First-principles data

| compound | symmetry | system | method | remark | volume [Å³/atom] | observed |
|---|---|---|---|---|---|---|
| Ti2W2AlC3 | P3m1, no. 156 | ε_[0001] = -2%, uniaxial | PET-OMAD-S (machine-learned potential) | - | 11.6 | - |
| alpha-Si3N4 | - | - | PBEsol | - | 10.5 | volume = 10.49 Å³/atom (diffraction) |
| Sn2Si7C | P1 | +2.4% biaxial strain in the (001) plane | PBEsol | doubtful: it relaxed to a cell whose proportions differ from the given one's by over 8% | 20.6 | - |
| β-TiCl3 | - | - | PBE+D3(BJ) | - | 23.3 | volume = 24.77 Å³/atom (diffraction) |